Relaxed structures from a DFT study of Nb on Be's site in BeO (P63mc)

They can include metastable forms and reference structures, such as a clean host or a free molecule. Learned potentials proposed many of the starting structures, and made any amorphous part.

A periodic cell (Be111NbO112, charge +3), relaxed in r2SCAN with forces of up to 0.10 eV/Å left:
224
Lattice="-1.3454 11.6517 -4.3705 -9.4179 6.991 4.3705 9.4179 -2.3303 8.741" pbc="T T T"
O -1.346 8.549 -2.721
O -2.699 10.868 -2.719
O 0.007 10.868 -2.72
O -4.046 13.203 -2.718
Be -1.346 10.076 -2.155
Be -2.81 12.36 -2.102
O 0 3.354 -0.576
O -1.368 5.492 -0.534
O -2.696 7.787 -0.534
O 0.001 7.785 -0.533
O -4.038 10.101 -0.531
O -1.347 10.104 -0.53
O 1.345 10.101 -0.532
O -5.379 12.426 -0.531
O -2.698 12.424 -0.525
O -6.713 14.745 -0.535
Nb 0 1.555 -0.181
Be -1.472 4.037 0.045
Be -2.716 6.26 0.007
Be 0.001 6.258 0.01
Be -4.034 8.551 0.004
Be -1.345 8.551 0.011
Be 1.349 8.552 0.01
Be -5.375 10.879 0.006
Be -2.692 10.861 0.026
Be 0.001 10.86 0.026
Be 2.686 10.876 0.006
Be -6.721 13.204 0.002
Be -4.047 13.21 0.025
Be -1.345 13.202 0.02
Be -8.047 15.492 0.004
Be -5.378 15.533 0.008
Be -9.352 17.682 0.043
O -6.704 8.552 1.635
O -8.055 10.893 1.635
O -1.347 13.204 1.649
O 0 1.555 1.696
O -4.033 3.882 1.652
O -1.347 3.896 1.654
O 1.347 3.894 1.655
O -5.38 6.213 1.655
O -2.693 6.223 1.656
O 0 6.22 1.657
O 2.693 6.22 1.658
O -4.027 8.549 1.652
O -1.342 8.548 1.655
O 1.345 8.547 1.657
O 4.035 8.546 1.656
O -5.38 10.876 1.658
O -2.691 10.875 1.658
O -0.005 10.875 1.657
O 2.68 10.877 1.652
O -9.418 13.208 1.654
O -6.718 13.211 1.651
O -4.036 13.205 1.658
O -8.067 15.53 1.653
O -5.378 15.536 1.653
Be -2.709 3.118 2.216
Be 2.709 3.116 2.217
Be -4.031 5.44 2.192
Be 4.034 5.435 2.192
Be -1.352 5.483 2.209
Be 1.352 5.481 2.21
Be -5.34 7.761 2.177
Be -2.681 7.779 2.192
Be 0 7.782 2.195
Be 2.683 7.773 2.192
Be -6.707 10.111 2.166
Be -4.028 10.101 2.191
Be -1.346 10.099 2.197
Be 1.333 10.098 2.191
Be 3.994 10.092 2.177
Be -5.377 12.433 2.19
Be -2.691 12.426 2.193
Be -0.002 12.425 2.193
Be -8.058 12.47 2.176
Be -9.414 14.763 2.192
Be -6.716 14.762 2.19
Be -4.041 14.755 2.189
Be -8.04 17.061 2.206
Be 1.464 0.707 2.27
Be 0 3.245 2.271
O 1.351 0.771 3.846
O 4.036 0.778 3.841
O -2.685 3.104 3.842
O 0 3.114 3.849
O 2.685 3.102 3.843
O 5.378 3.106 3.839
O -6.693 5.392 3.836
O -4.022 5.431 3.839
O -1.341 5.437 3.846
O 1.341 5.435 3.847
O 4.023 5.421 3.839
O -7.863 7.647 3.795
O 5.348 7.723 3.836
O -5.326 7.762 3.836
O -2.673 7.767 3.842
O 0 7.764 3.846
O 2.679 7.761 3.843
O 6.517 9.977 3.796
O -6.746 10.089 3.846
O -4.036 10.098 3.842
O -1.35 10.097 3.843
O 1.326 10.096 3.84
O 3.98 10.093 3.836
O -5.383 12.43 3.841
O -2.691 12.427 3.84
O -0.003 12.427 3.839
O -8.05 12.483 3.837
O -6.719 14.777 3.839
O -4.039 14.757 3.837
Be -2.693 15.502 4.342
Be 2.701 1.556 4.396
Be 5.376 1.561 4.372
Be -1.356 3.892 4.395
Be 1.357 3.89 4.395
Be 4.035 3.877 4.379
Be -5.346 6.195 4.378
Be -2.684 6.217 4.377
Be 0 6.22 4.38
Be 2.687 6.211 4.377
Be 5.356 6.171 4.374
Be 6.661 8.36 4.414
Be -3.985 8.548 4.377
Be -1.337 8.548 4.375
Be 1.336 8.544 4.374
Be 4.002 8.526 4.377
Be -6.535 8.579 4.415
Be -5.343 10.897 4.381
Be -2.685 10.877 4.375
Be -0.012 10.874 4.373
Be 2.638 10.874 4.375
Be 5.189 10.911 4.415
Be -7.946 11.027 4.417
Be -6.701 13.25 4.379
Be -4.032 13.201 4.37
Be -1.346 13.191 4.369
Be 1.338 13.199 4.369
Be -5.38 15.543 4.37
O 6.704 -0.768 6.006
O 2.689 1.552 6.028
O 5.379 1.555 6.028
O -1.346 3.885 6.033
O 1.346 3.884 6.033
O 4.033 3.88 6.025
O 6.719 3.892 6.02
O -5.377 6.212 6.024
O -2.687 6.213 6.03
O 0 6.213 6.045
O 2.688 6.21 6.03
O 5.375 6.209 6.023
O -6.718 8.54 6.023
O -4.029 8.545 6.024
O -1.341 8.545 6.031
O 1.342 8.544 6.03
O 4.033 8.542 6.023
O -5.387 10.869 6.022
O -2.694 10.874 6.024
O -0.004 10.875 6.025
O 2.684 10.871 6.023
O -4.042 13.195 6.021
O -1.347 13.203 6.028
O 1.349 13.195 6.02
O -2.697 15.513 6.005
Be 6.706 0.79 6.535
Be 8.058 3.149 6.546
Be -1.354 5.433 6.543
Be 1.353 5.432 6.543
Be -0.001 7.78 6.539
Be -4.065 14.728 6.546
Be -1.346 14.733 6.534
Be 4.028 0.776 6.559
Be 0 3.1 6.554
Be 2.695 3.101 6.559
Be 5.376 3.113 6.556
Be -4.029 5.431 6.557
Be 4.034 5.427 6.557
Be 6.719 5.44 6.56
Be 5.348 7.74 6.575
Be -5.34 7.754 6.576
Be -2.685 7.771 6.551
Be 2.684 7.764 6.551
Be -4.029 10.099 6.562
Be -1.348 10.104 6.552
Be 1.334 10.101 6.554
Be 3.995 10.083 6.575
Be -2.695 12.42 6.554
Be 0.001 12.419 6.553
Be 2.688 12.42 6.559
O 4.034 0.776 8.211
O 6.744 0.769 8.216
O -0.001 3.099 8.203
O 2.693 3.104 8.208
O 5.381 3.111 8.212
O -4.038 5.442 8.206
O -1.342 5.44 8.237
O 1.342 5.439 8.237
O 4.039 5.437 8.207
O -2.696 7.773 8.203
O 0 7.764 8.237
O 2.697 7.771 8.203
O -1.347 10.102 8.206
O 1.346 10.101 8.206
O -2.694 12.428 8.21
O 0.002 12.427 8.21
O -1.345 14.777 8.214
Be 0 6.215 8.574
Be 5.342 1.577 8.75
Be 1.347 3.85 8.712
Be 4.034 3.885 8.739
Be -2.72 6.231 8.713
Be 2.72 6.228 8.713
Be -1.372 8.565 8.711
Be 1.372 8.563 8.711
Be -2.698 10.873 8.738
Be -0.001 10.872 8.737
Be -1.346 13.16 8.748
O 1.351 3.86 10.376
O -1.363 8.563 10.376
O 0 6.216 10.633
Be -1.445 5.381 10.751
Be 1.445 5.38 10.751
Be 0 7.885 10.75
Be 2.718 3.074 10.916

A periodic cell (Be111NbO112, charge +1, atomic moments summing to 1.7 μB), relaxed in r2SCAN with forces of up to 0.22 eV/Å left:
224
Lattice="-1.3454 11.6517 -4.3705 -9.4179 6.991 4.3705 9.4179 -2.3303 8.741" pbc="T T T"
O -1.347 8.55 -2.723
O -2.7 10.872 -2.722
O 0.007 10.871 -2.723
O -4.043 13.2 -2.722
Be -1.347 10.097 -2.179
Be -2.719 12.412 -2.123
O 0 3.471 -0.624
O -1.381 5.52 -0.536
O -2.7 7.793 -0.536
O 0 7.794 -0.534
O -4.041 10.101 -0.533
O -1.348 10.108 -0.534
O 1.347 10.103 -0.534
O -5.381 12.422 -0.532
O -2.707 12.418 -0.5
O -6.709 14.738 -0.536
Nb 0.006 1.553 -0.225
Be -1.4 4.019 0.015
Be -2.713 6.258 0.005
Be 0 6.259 0.001
Be -4.038 8.554 -0.001
Be -1.348 8.559 0.003
Be 1.35 8.556 0.003
Be -5.379 10.876 0.003
Be -2.695 10.87 0.018
Be 0.001 10.87 0.018
Be -6.719 13.199 -0.001
Be -4.042 13.203 0.018
Be -1.346 13.203 0.014
Be -8.046 15.493 0.004
Be -5.37 15.526 0.001
Be -9.33 17.75 0.014
O -4.031 3.879 1.649
O -4.022 8.548 1.649
O -6.691 8.552 1.624
O -8.048 10.902 1.624
O 2.674 10.877 1.648
O -6.717 13.216 1.648
O -5.377 15.538 1.649
O -1.343 3.892 1.651
O 1.343 3.891 1.651
O -5.376 6.21 1.653
O -2.691 6.222 1.657
O 0 6.22 1.652
O 2.693 6.218 1.658
O -1.341 8.547 1.653
O 1.345 8.546 1.654
O 4.033 8.545 1.655
O -5.379 10.877 1.657
O -2.692 10.872 1.661
O -0.007 10.872 1.66
O -9.419 13.213 1.653
O -4.038 13.207 1.66
O -1.347 13.204 1.658
O -8.066 15.531 1.654
O -0.001 1.553 1.843
Be 1.373 0.759 2.247
Be -2.691 3.107 2.193
Be 0 3.138 2.25
Be 2.691 3.105 2.194
Be -4.026 5.434 2.188
Be 4.029 5.427 2.188
Be -1.345 5.455 2.197
Be 1.345 5.453 2.198
Be -5.341 7.763 2.18
Be -2.679 7.774 2.191
Be 0.001 7.774 2.19
Be 2.683 7.768 2.191
Be -6.718 10.103 2.173
Be -4.031 10.099 2.19
Be -1.348 10.097 2.195
Be 1.332 10.098 2.19
Be 3.996 10.096 2.179
Be -5.379 12.432 2.189
Be -2.691 12.427 2.19
Be -0.003 12.427 2.19
Be -8.056 12.466 2.179
Be -9.416 14.769 2.187
Be -6.717 14.766 2.188
Be -4.039 14.758 2.189
Be -8.058 17.081 2.194
O -7.759 7.585 3.745
O 6.416 9.918 3.747
O 4.039 0.777 3.838
O -2.681 3.101 3.839
O 2.682 3.098 3.84
O 5.378 3.105 3.837
O -6.674 5.365 3.833
O -4.013 5.425 3.837
O -1.34 5.438 3.842
O 1.341 5.435 3.843
O 4.019 5.413 3.838
O 5.33 7.696 3.833
O -5.293 7.758 3.834
O -2.664 7.767 3.842
O 0.001 7.764 3.841
O 2.671 7.756 3.841
O -6.751 10.084 3.839
O -4.036 10.098 3.841
O -1.352 10.096 3.844
O 1.319 10.095 3.841
O 3.95 10.089 3.833
O -5.382 12.427 3.84
O -2.691 12.427 3.84
O -0.002 12.427 3.84
O -8.038 12.51 3.835
O -6.715 14.782 3.839
O -4.04 14.756 3.836
O 1.36 0.766 3.87
O 0 3.124 3.874
Be 4.033 -0.774 4.371
Be 2.696 1.55 4.388
Be 5.379 1.556 4.371
Be -1.347 3.89 4.391
Be 1.348 3.888 4.391
Be 4.028 3.871 4.373
Be -5.344 6.192 4.369
Be -2.677 6.213 4.376
Be 0.001 6.214 4.38
Be 2.682 6.205 4.376
Be 5.356 6.172 4.374
Be 6.639 8.43 4.384
Be -6.584 8.523 4.385
Be -3.988 8.545 4.377
Be -1.333 8.545 4.378
Be 1.333 8.541 4.376
Be 4 8.524 4.369
Be -5.371 10.879 4.374
Be -2.691 10.876 4.374
Be -0.013 10.874 4.374
Be 2.643 10.873 4.375
Be 5.24 10.856 4.385
Be -8.018 11.009 4.386
Be -6.703 13.246 4.378
Be -4.035 13.199 4.369
Be -1.346 13.199 4.37
Be 1.344 13.2 4.368
Be -5.378 15.546 4.37
Be -2.693 15.515 4.352
O 6.693 -0.767 5.996
O 2.691 1.554 6.031
O 5.378 1.556 6.026
O -1.348 3.889 6.037
O 1.348 3.887 6.038
O 4.033 3.879 6.023
O 6.716 3.897 6.016
O -5.376 6.212 6.019
O -2.684 6.214 6.029
O 0.001 6.213 6.036
O 2.686 6.21 6.03
O 5.373 6.21 6.023
O -6.721 8.537 6.019
O -4.028 8.545 6.025
O -1.339 8.544 6.032
O 1.341 8.542 6.03
O 4.031 8.541 6.018
O -5.389 10.866 6.019
O -2.694 10.872 6.024
O -0.004 10.874 6.024
O 2.685 10.869 6.024
O -4.044 13.188 6.018
O -1.346 13.199 6.026
O 1.352 13.189 6.017
O -2.702 15.5 5.995
Be 6.718 0.784 6.543
Be 8.055 3.145 6.55
Be -4.06 14.725 6.549
Be -1.346 14.746 6.542
Be 4.031 0.777 6.558
Be 0 3.103 6.556
Be 2.693 3.104 6.56
Be 5.377 3.111 6.556
Be -4.03 5.435 6.554
Be -1.343 5.439 6.565
Be 1.343 5.438 6.565
Be 4.033 5.43 6.556
Be 6.72 5.446 6.556
Be -5.365 7.761 6.565
Be -2.686 7.769 6.555
Be 0 7.765 6.562
Be 2.687 7.765 6.552
Be 5.366 7.758 6.564
Be -4.036 10.096 6.559
Be -1.347 10.1 6.554
Be 1.338 10.098 6.556
Be 4.021 10.088 6.564
Be -2.694 12.421 6.554
Be 0.001 12.422 6.555
Be 2.695 12.417 6.556
O 4.036 0.775 8.209
O 6.749 0.765 8.209
O 0 3.1 8.202
O 2.695 3.103 8.206
O 5.381 3.109 8.21
O -4.037 5.442 8.202
O -1.339 5.442 8.235
O 1.34 5.441 8.236
O 4.039 5.434 8.204
O -2.694 7.772 8.201
O 0 7.761 8.235
O 2.695 7.77 8.199
O -1.347 10.103 8.203
O 1.344 10.102 8.204
O -2.693 12.427 8.207
O 0.001 12.427 8.209
O -1.345 14.782 8.208
Be 5.371 1.56 8.743
Be 1.347 3.862 8.723
Be 4.035 3.882 8.74
Be -2.708 6.225 8.723
Be 0.001 6.214 8.743
Be 2.709 6.221 8.722
Be -1.361 8.558 8.722
Be 1.361 8.556 8.722
Be -2.696 10.875 8.737
Be -0.002 10.875 8.739
Be -1.347 13.191 8.742
O 1.356 3.848 10.365
O -1.37 8.573 10.366
O 0.001 6.215 10.535
Be -1.465 5.368 10.848
Be 1.466 5.367 10.847
Be 0 7.908 10.848
Be 2.715 3.073 10.919

A periodic cell (Be111NbO112, charge -1), relaxed in r2SCAN with forces of up to 0.22 eV/Å left:
224
Lattice="-1.3454 11.6517 -4.3705 -9.4179 6.991 4.3705 9.4179 -2.3303 8.741" pbc="T T T"
O -1.347 8.544 -2.724
O -2.705 10.855 -2.71
O 0.012 10.855 -2.711
O -4.06 13.203 -2.71
Be -1.347 10.102 -2.189
Be -2.682 12.433 -2.187
O 0 3.591 -0.597
O -1.4 5.545 -0.535
O -2.707 7.801 -0.538
O 0.001 7.797 -0.537
O -4.05 10.1 -0.533
O -1.349 10.106 -0.534
O 1.351 10.102 -0.534
O -5.387 12.417 -0.533
O -2.709 12.417 -0.513
O -6.708 14.73 -0.539
Be -1.375 4.009 0.024
Be 0.001 6.248 -0.01
Be -2.718 6.261 0.001
Be -4.046 8.556 -0.002
Be -1.349 8.56 -0.005
Be 1.353 8.556 -0.003
Be -5.391 10.87 0.005
Be -2.699 10.877 0
Be 0.001 10.878 -0.002
Be -6.722 13.192 -0.002
Be -4.038 13.197 0
Be -8.047 15.489 0.001
Be -5.371 15.525 -0.006
Be -9.328 17.78 0.02
O -4.038 3.883 1.648
O 0.001 6.223 1.647
O 1.346 8.548 1.649
O -6.69 8.552 1.614
O -4.024 8.551 1.644
O -1.342 8.55 1.646
O -8.048 10.902 1.616
O 2.674 10.877 1.643
O -6.716 13.214 1.645
O -1.347 13.203 1.644
O -5.377 15.538 1.643
O -1.356 3.906 1.663
O 1.357 3.904 1.662
O -5.379 6.211 1.651
O -2.698 6.229 1.655
O 2.7 6.224 1.656
O 4.035 8.547 1.651
O -5.382 10.875 1.656
O -2.694 10.875 1.653
O -0.008 10.874 1.65
O -9.419 13.211 1.65
O -4.038 13.204 1.651
O -8.065 15.524 1.655
O -0.001 1.554 1.811
Be 1.334 0.781 2.182
Be -2.688 3.104 2.182
Be 0 3.095 2.184
Be 2.687 3.101 2.183
Be -4.034 5.437 2.183
Be -1.346 5.45 2.19
Be 1.348 5.447 2.191
Be 4.035 5.428 2.182
Be -5.365 7.77 2.184
Be -2.686 7.777 2.184
Be 0.001 7.773 2.18
Be 2.692 7.772 2.186
Be -6.753 10.084 2.183
Be -4.04 10.1 2.183
Be -1.35 10.102 2.182
Be 1.335 10.102 2.182
Be 4.02 10.103 2.184
Be -8.063 12.442 2.185
Be -5.382 12.426 2.183
Be -2.69 12.431 2.178
Be -0.004 12.43 2.178
Be -9.417 14.763 2.184
Be -6.717 14.761 2.185
Be -4.036 14.757 2.18
Be -8.064 17.084 2.189
O 4.046 0.775 3.837
O -2.686 3.1 3.835
O 2.687 3.095 3.836
O 5.382 3.102 3.833
O -6.665 5.338 3.835
O -4.013 5.424 3.832
O -1.341 5.442 3.836
O 1.343 5.439 3.837
O 4.019 5.403 3.832
O -7.659 7.526 3.764
O 5.318 7.667 3.834
O -5.266 7.763 3.835
O -2.657 7.772 3.833
O 0.002 7.769 3.83
O 2.669 7.757 3.833
O 6.312 9.857 3.765
O -6.743 10.089 3.843
O -4.031 10.104 3.836
O -1.354 10.103 3.833
O 1.309 10.1 3.832
O 3.919 10.094 3.834
O -5.376 12.43 3.835
O -2.688 12.432 3.832
O -0.005 12.431 3.832
O -8.017 12.534 3.836
O -6.707 14.789 3.835
O -4.039 14.756 3.825
O 1.361 0.766 3.857
O 0 3.122 3.857
Nb -9.422 8.549 3.911
Be -0.001 1.551 4.349
Be 4.039 -0.775 4.368
Be 2.692 1.544 4.371
Be 5.39 1.55 4.374
Be -1.341 3.883 4.367
Be 1.343 3.881 4.368
Be 4.028 3.864 4.368
Be -5.354 6.198 4.359
Be -2.681 6.216 4.364
Be 0.001 6.215 4.367
Be 2.687 6.205 4.365
Be 5.356 6.167 4.37
Be -6.609 8.506 4.392
Be -3.987 8.548 4.372
Be -1.332 8.549 4.366
Be 1.338 8.546 4.365
Be 4.011 8.53 4.359
Be 6.636 8.458 4.391
Be 5.263 10.839 4.392
Be -5.384 10.873 4.367
Be -2.693 10.883 4.367
Be -0.017 10.88 4.367
Be 2.639 10.877 4.371
Be -8.044 10.998 4.394
Be -6.698 13.25 4.374
Be -4.033 13.204 4.365
Be -1.346 13.212 4.37
Be -5.369 15.551 4.369
O 6.691 -0.767 5.984
O 2.691 1.551 6.022
O 5.38 1.555 6.024
O -1.348 3.883 6.015
O 1.348 3.881 6.016
O 4.033 3.876 6.018
O 6.716 3.895 6.012
O -5.375 6.212 6.015
O -2.689 6.217 6.011
O 0.001 6.215 6.012
O 2.692 6.21 6.012
O 5.372 6.203 6.021
O -6.705 8.539 6.031
O -4.021 8.548 6.023
O -1.341 8.548 6.012
O 1.344 8.546 6.012
O 4.03 8.54 6.013
O -5.382 10.869 6.016
O -2.692 10.875 6.018
O -0.007 10.875 6.017
O 2.677 10.871 6.022
O -4.041 13.189 6.012
O -1.346 13.201 6.022
O 1.349 13.19 6.013
O -2.703 15.498 5.984
Be -0.001 3.104 6.543
Be -4.032 5.438 6.548
Be -1.346 5.436 6.547
Be 1.347 5.434 6.547
Be 0.002 7.769 6.549
Be 2.688 7.765 6.547
Be 4.038 0.777 6.553
Be 6.752 0.764 6.554
Be 2.69 3.102 6.551
Be 5.381 3.105 6.553
Be 8.062 3.122 6.555
Be 4.034 5.428 6.553
Be 6.721 5.442 6.552
Be -5.369 7.764 6.56
Be -2.683 7.769 6.551
Be 5.37 7.761 6.56
Be -4.035 10.097 6.553
Be -1.347 10.1 6.55
Be 1.337 10.099 6.553
Be 4.026 10.09 6.56
Be -2.691 12.43 6.551
Be -0.002 12.429 6.551
Be 2.691 12.42 6.552
Be -4.043 14.742 6.553
Be -1.346 14.784 6.55
O 4.03 0.78 8.205
O 6.742 0.769 8.214
O -0.001 3.103 8.187
O 2.692 3.103 8.195
O 5.374 3.112 8.207
O -4.036 5.443 8.193
O -1.353 5.433 8.18
O 1.354 5.43 8.18
O 4.037 5.433 8.197
O -2.689 7.771 8.19
O 0 7.776 8.181
O 2.69 7.767 8.188
O -1.347 10.102 8.195
O 1.342 10.101 8.197
O -2.692 12.419 8.203
O -0.001 12.42 8.205
O -1.346 14.774 8.211
Be 2.687 1.555 8.736
Be 5.382 1.554 8.738
Be -1.344 3.88 8.727
Be 1.344 3.879 8.728
Be 4.028 3.883 8.739
Be -2.69 6.219 8.728
Be 0.001 6.212 8.725
Be 2.691 6.214 8.729
Be -1.346 8.546 8.731
Be 1.346 8.544 8.73
Be -2.69 10.871 8.737
Be -0.003 10.87 8.739
Be -1.346 13.205 8.736
O 0.001 6.205 10.299
O 1.356 3.846 10.355
O -1.369 8.573 10.357
Be 2.697 3.09 10.924
Be -1.401 5.407 10.917
Be 1.401 5.405 10.916
Be 0 7.83 10.927

A periodic cell (Be111NbO112, charge -3), relaxed in r2SCAN:
224
Lattice="-1.3454 11.6517 -4.3705 -9.4179 6.991 4.3705 9.4179 -2.3303 8.741" pbc="T T T"
O -1.348 8.55 -2.719
O -2.688 10.858 -2.709
O 0.012 10.86 -2.72
O -4.026 13.212 -2.68
Be -1.344 10.107 -2.188
Be -2.65 12.461 -2.213
O -1.412 5.71 -0.581
O 0.034 3.847 -0.46
O 0.016 7.844 -0.53
O -2.731 7.854 -0.533
O -4.054 10.124 -0.53
O -1.346 10.122 -0.531
O 1.355 10.119 -0.535
O -5.383 12.426 -0.535
O -2.695 12.43 -0.516
O -6.709 14.734 -0.533
Be -0.032 6.245 -0.026
Be -2.721 6.271 -0.015
Be -4.056 8.578 -0.003
Be -1.353 8.567 -0.01
Be 1.359 8.576 0.002
Be -5.397 10.886 0.004
Be -2.697 10.89 -0.007
Be 0.005 10.885 0.002
Be -6.715 13.199 -0.006
Be -4.036 13.202 -0.009
Be -8.047 15.489 0.008
Be -9.362 17.77 -0.003
Be -1.401 3.573 0.136
O -6.697 8.546 1.608
O 4.045 8.541 1.647
O -1.346 8.555 1.65
O 2.679 10.89 1.637
O -8.035 10.978 1.634
O -6.692 13.247 1.641
O -1.358 13.203 1.644
O -9.4 13.254 1.647
O -5.37 15.555 1.648
O -4.062 3.9 1.672
O -1.375 3.912 1.744
O 1.385 3.936 1.706
O -5.386 6.217 1.656
O -2.707 6.242 1.661
O 0.003 6.233 1.654
O 2.71 6.242 1.668
O -4.035 8.56 1.651
O 1.352 8.559 1.654
O -5.392 10.879 1.659
O -2.697 10.875 1.653
O -0.01 10.874 1.653
O -4.036 13.206 1.65
O -8.056 15.541 1.659
O 0.05 1.58 1.797
Be 1.346 0.787 2.182
Be -2.705 3.111 2.203
Be 0.001 3.111 2.192
Be 2.691 3.102 2.192
Be -4.034 5.442 2.18
Be 4.03 5.426 2.188
Be -1.353 5.455 2.169
Be 1.349 5.475 2.208
Be -5.371 7.772 2.181
Be -2.691 7.779 2.182
Be 0.005 7.778 2.178
Be 2.705 7.793 2.199
Be -6.8 10.09 2.193
Be -4.052 10.106 2.183
Be -1.349 10.101 2.183
Be 1.356 10.116 2.191
Be 4.051 10.133 2.225
Be -5.383 12.432 2.183
Be -2.695 12.431 2.175
Be -0.011 12.432 2.178
Be -8.042 12.508 2.199
Be -9.415 14.78 2.198
Be -6.706 14.786 2.192
Be -4.035 14.762 2.18
Be -8.064 17.096 2.188
O -7.749 7.501 3.723
O 6.453 9.752 3.73
O 4.034 0.777 3.816
O 2.688 3.096 3.84
O 5.377 3.12 3.813
O -6.66 5.334 3.838
O -4.015 5.437 3.839
O 4.011 5.405 3.833
O -1.343 5.459 3.848
O 5.321 7.649 3.836
O -5.302 7.765 3.833
O -2.67 7.78 3.838
O -0.002 7.776 3.837
O 2.668 7.756 3.841
Nb -9.426 8.79 3.811
O -6.761 10.094 3.846
O -4.04 10.102 3.836
O -1.357 10.099 3.837
O 1.308 10.101 3.836
O 3.918 10.057 3.805
O -5.37 12.434 3.836
O -2.694 12.424 3.829
O -0.022 12.423 3.831
O -7.962 12.62 3.84
O -4.041 14.75 3.819
O -6.688 14.826 3.838
O 1.361 0.769 3.855
O -2.696 3.11 3.861
O 0.003 3.13 3.871
O 1.34 5.452 3.853
Be 0.004 1.558 4.348
Be 4.036 8.572 4.344
Be 2.704 10.875 4.349
Be 4.047 -0.756 4.378
Be 2.695 1.545 4.38
Be 5.374 1.566 4.42
Be -4.03 3.884 4.37
Be -1.344 3.896 4.365
Be 1.345 3.888 4.372
Be 4.029 3.869 4.378
Be -5.363 6.197 4.361
Be -2.682 6.224 4.372
Be -0.003 6.226 4.378
Be 2.687 6.221 4.372
Be 5.352 6.167 4.375
Be 6.682 8.416 4.379
Be -6.674 8.49 4.37
Be -4.008 8.545 4.375
Be -1.335 8.548 4.377
Be 1.345 8.554 4.369
Be -5.39 10.871 4.366
Be -2.696 10.875 4.368
Be -0.007 10.874 4.368
Be -4.033 13.201 4.368
Be -1.351 13.197 4.365
Be 1.33 13.193 4.359
Be -6.671 13.297 4.386
Be -2.691 15.515 4.365
Be -5.356 15.573 4.382
Be -7.999 11.092 4.454
O 2.646 1.558 6.018
O 5.238 1.648 5.966
O -1.349 3.889 6.017
O 1.339 3.889 6.015
O 3.998 3.923 6.015
O 6.682 3.934 5.997
O -5.373 6.217 6.013
O -2.687 6.228 6.019
O -0.002 6.22 6.026
O 2.684 6.231 6.017
O 5.364 6.223 6.024
O -6.708 8.54 6.014
O -4.025 8.547 6.02
O -1.338 8.543 6.028
O 1.339 8.545 6.026
O 4.035 8.549 6.016
O -5.384 10.867 6.012
O -2.691 10.861 6.011
O -0.001 10.862 6.016
O 2.691 10.867 6.02
O -4.047 13.162 6.01
O -1.345 13.155 6.011
O 1.352 13.159 6.014
O -2.713 15.396 5.971
Be 4.059 0.808 6.543
Be -0.003 3.106 6.54
Be 2.689 3.105 6.544
Be 5.361 3.091 6.544
Be 4.055 10.104 6.52
Be 2.7 12.41 6.548
Be -1.344 14.718 6.532
Be 8.02 3.188 6.595
Be -1.348 5.439 6.562
Be 1.348 5.437 6.55
Be 4.024 5.447 6.554
Be -4.026 5.452 6.559
Be 6.705 5.455 6.561
Be -5.374 7.769 6.559
Be -2.686 7.776 6.577
Be 0.002 7.762 6.589
Be 2.692 7.782 6.55
Be 5.374 7.782 6.552
Be -4.037 10.095 6.558
Be -1.342 10.094 6.562
Be 1.352 10.098 6.553
Be -2.696 12.411 6.553
Be 0.004 12.407 6.553
Be -4.047 14.721 6.562
Be 7.342 0.491 6.852
O 3.978 0.785 8.201
O 6.545 0.902 8.213
O 0 3.091 8.181
O 2.689 3.098 8.188
O 5.333 3.172 8.207
O -1.358 5.421 8.182
O 1.368 5.414 8.172
O -4.029 5.459 8.196
O 4.025 5.461 8.2
O -0.001 7.747 8.239
O -2.689 7.783 8.207
O 2.682 7.779 8.2
O -1.344 10.11 8.194
O 1.345 10.103 8.198
O -2.694 12.414 8.197
O 0.009 12.409 8.204
O -1.326 14.701 8.194
Be 5.304 1.606 8.715
Be 1.351 3.852 8.722
Be 4.018 3.905 8.733
Be 2.686 6.224 8.72
Be -2.702 10.871 8.743
Be -1.34 13.177 8.738
Be 7.108 -0.602 8.791
Be 0.008 6.148 8.781
Be -2.686 6.24 8.757
Be -1.357 8.558 8.778
Be 1.331 8.552 8.758
Be 0 10.87 8.752
O 1.398 3.742 10.346
O 0.056 5.82 10.304
O -2.689 6.188 10.352
O -1.349 8.686 10.361
Be 1.444 5.306 10.844
Be 2.717 3.044 10.928
Be -1.396 5.354 10.905
Be -0.012 8.139 11.116
